According to HSE06+D3, PSF3 in Pmn21 (at 0.5 GPa) (remark: without LO-TO splitting) has a highest Γ-point phonon frequency of 961 cm⁻¹. At the SevenNet-0 (machine-learned potential) level, In6P4SbAs in Cm (+3% isotropic strain within the (010) plane) (remark: without LO-TO splitting) shows a highest Γ-point phonon frequency of 285 cm⁻¹. At the r2SCAN meta-GGA level, β-SbO2 in C2/c (remark: without LO-TO splitting) shows a highest Γ-point phonon frequency of 801 cm⁻¹. At the r2SCAN meta-GGA level, ordered In0.2Ga0.4Al0.4P in I-4m2 (remark: without LO-TO splitting) shows a highest Γ-point phonon frequency of 455 cm⁻¹. According to GFN1-xTB (tight binding), Ga4NP2As in I-42m (remark: without LO-TO splitting) has a highest Γ-point phonon frequency of 358 cm⁻¹. According to DFT (PBEsol), YAuSi in P63mc (remark: without LO-TO splitting) has a highest Γ-point phonon frequency of 318 cm⁻¹. At the vdW-DF2 level, ZrZnGa2 in P4/mmm (remark: without LO-TO splitting) shows a highest Γ-point phonon frequency of 203 cm⁻¹. At the PET-OMat-S (machine-learned potential) level, Nb4TaCN4 in P-6m2 (remark: without LO-TO splitting) shows a highest Γ-point phonon frequency of 672 cm⁻¹. At the HSE06 hybrid DFT level, La3YBi4 in Cmmm (+4.5% shear, axes [100] and [001]) (remark: without LO-TO splitting) shows a highest Γ-point phonon frequency of 155 cm⁻¹. At the r2SCAN+D3(BJ) level, HfSn2S3Se3 in R3 (remark: without LO-TO splitting) shows a highest Γ-point phonon frequency of 317 cm⁻¹. According to PET-OMAD-S (machine-learned potential), ordered MgS0.2Te0.8 in I-4m2 (remark: without LO-TO splitting) has a highest Γ-point phonon frequency of 301 cm⁻¹. According to DFT (PBEsol), La6SbAs3Se2 in C2 (remark: without LO-TO splitting) has a highest Γ-point phonon frequency of 179 cm⁻¹. According to r2SCAN meta-GGA, Pt3RhCu2Al6 in I4mm (+2% biaxial strain in the (001) plane) (remark: without LO-TO splitting) has a highest Γ-point phonon frequency of 349 cm⁻¹. At the DFT-LDA level, NaYOsH6 in F-43m (8 GPa) (remark: without LO-TO splitting) shows a highest Γ-point phonon frequency of 1996 cm⁻¹. According to HSE06 hybrid DFT, α-tin in Fd-3m (+1% (110) biaxial strain, out-of-plane dimension fixed) (remark: without LO-TO splitting) has a highest Γ-point phonon frequency of 191 cm⁻¹. In the lab, Sn (alpha (diamond cubic), Fd-3m) shows a highest zone-centre phonon of 196.7 cm⁻¹ (film, 300 K, Raman mapping). At the rVV10 level, ordered Sn0.75Ge0.25Se in Pm (remark: without LO-TO splitting) shows a highest Γ-point phonon frequency of 191 cm⁻¹.